Compound	Symmetry	Theory	Formation energy [eV per atom]	measured
D024 HfPd3	-	BLYP	-0.84	formation enthalpy -354 kJ/mol
fluorite-type CoSi2	Fm-3m	vdW-DF2	-0.12	formation enthalpy -0.356 eV/atom (298 K)